Calculated properties

hexagonal CoPd (P6̄m2); PBE+D2; total magnetic moment per atom: 1.1 μB/atom [measured: CoPd (alloy, Fm-3m): saturation moment per atom 1.165 μB (magnetic induction)]
tetragonal Al₂AsPS₄Se₄ (P4̄), superlattice period 2 + 2; PET-MAD-S 1.6+D3(BJ) (machine-learned potential); bulk modulus B0: 18 GPa
orthorhombic AlInN₆Sc₄ (Pmmm), superlattice period 1 + 1; LDA (remark: doubtful); electron effective mass m*: 0.36 m_0
trigonal AlAs₂Ga (P3m1), superlattice period 1 + 1; PW91; V/N: 24 A^3/atom
orthorhombic FeB (iron monoboride) (Pnma); AM05; density of states within about 0.4 eV of the Fermi energy: 0.797 states/eV per atom; near-EF spin polarization: -65.47 %; max. atomic spin moment ms: 1.171 μ_B [measured: ordered moment 1.1 μB (for Fe, 4 K, magnetisation)]
rhombohedral BrClPd (R3̄m), superlattice period 2 + 2; rev-vdW-DF2; V/N: 22 A^3/atom
rhombohedral HgS₂Zn (R3m); MACE-MPA-0 (machine-learned potential); V/N: 24 A^3/atom
ScNb (P-6m2), 3 + 3 superlattice; PBE; density of states within about 0.4 eV of the Fermi energy: 1.449 states/eV per atom
SnS₂ (tin(IV) sulfide), atomically thin sheet; rVV10; E_vac − E_CBM: 5.3 eV
orthorhombic As₂Nb₃P₂Ta (Pmm2); rVV10; density of states within about 0.4 eV of the Fermi energy: 0.236 states/eV per atom
monoclinic CHf₄N₃ (C2/m); PET-OMAD-S (machine-learned potential); ΔHf: -1.8 eV/atom
monoclinic Cd₃S₂SeTeZn (Pm), superlattice period 2 + 2; WC; orientationally averaged effective hole mass (harmonic average): 0.203 m_0
monoclinic AsGaInN (Pm), superlattice period 1 + 1; LDA; density of states within about 0.4 eV of the Fermi energy: 0.170 states/eV per atom
CuAu-ordered AsGa₂P (P4̄m2); HSE06@PBE; calculated band gap Eg: 1.9 eV [measured: AsGa2P (alloy, F-43m): band gap 2.0 eV (300 K)]
BiInSeTe₂, atomically thin sheet, 180°-twisted bilayer, Te-on-In stacking; PBE+D3(BJ); lattice constant a: 4.226 angstrom; mean nearest-neighbor separation: 2.960 angstrom; vertical distance between the top and bottom atoms: 16.75 angstrom; interlayer separation d (center to center): 9.820 angstrom
Al2PbGeI2, sheet, two layers, parallel, I over I; LDA (remark: doubtful); workfunction: 4.0 eV
orthorhombic BaCaNbO₆Zr (Amm2), superlattice period 2 + 2; r2SCAN; V/N: 14 A^3/atom
SeTeV, atomically thin sheet, untwisted bilayer, Se facing a hollow of the other layer; PBE (remark: doubtful); density of states within about 0.2 eV of the Fermi energy: 0.378 states/eV per atom; near-EF spin polarization: -21.01 %
hexagonal Sn (elemental tin) (P6/mmm); revPBE; V/N: 29 A^3/atom [measured: Sn (I41/amd): volume 27.05 Å³/atom (diffraction)]
monoclinic AlGaO₃ (Cm), superlattice period 1 + 1; PBEsol; V/N: 14 A^3/atom
Zn3Cd3S2Se2Te2 (Pc), 2 + 2 superlattice; Stillinger-Weber (force field); V/N: 26 A^3/atom
GaInS₂, atomically thin sheet, untwisted bilayer, S facing a hollow of the other layer; SCAN (remark: doubtful); E_vac − E_CBM: 4.1 eV
GaSe (gallium(II) selenide), atomically thin sheet, parallel-stacked bilayer, Se on top of Se; rev-vdW-DF2; bilayer E_bind per unit area: 0.159 J m⁻²
wurtzite GaN (P63mc); PBEsol; direction-averaged optical dielectric constant: 5.839; zero-frequency electronic refractive index (directional average): 2.416 [measured: electronic permittivity 5.35 (hexagonal, 298 K), refractive index 2.29 (wurtzite, at 1240 nm)]
Bi₂Te₃ (bismuth(III) telluride), atomically thin sheet, bilayer, 0° twist, Te over deeper-lying Te; RPBE+D3; E_vac − E_CBM: 4.3 eV
Bi₂GeSeTe₃, atomically thin sheet, two monolayers in the same orientation, selenium above tellurium; HSE03 (remark: doubtful: it includes the strain energy of another functional's geometry); bilayer E_bind per unit area: -0.030 J m⁻²
tetragonal BiLiS₂ (P4/mmm); PBE; V/N: 22 A^3/atom
orthorhombic GePd₂Si (Pmc2₁); PET-OMAD-S (machine-learned potential); ΔHf: -0.6 eV/atom
BiSbSe₂Te, atomically thin sheet, two monolayers in the same orientation, selenium above tellurium; r2SCAN+rVV10; E_vac − E_CBM: 4.7 eV
Bi2Se3, sheet; PBE+D4; ΔHf: -0.3 eV/atom
WS2, sheet, two layers, parallel, S over S; PET-OMAD-S+D3(BJ) (machine-learned potential); bilayer E_bind per unit area: 0.618 J m⁻²
Sb2Se2Te, sheet, two layers, parallel, Se over Se; HSE06@PBE (remark: doubtful); ionisation energy: 4.6 eV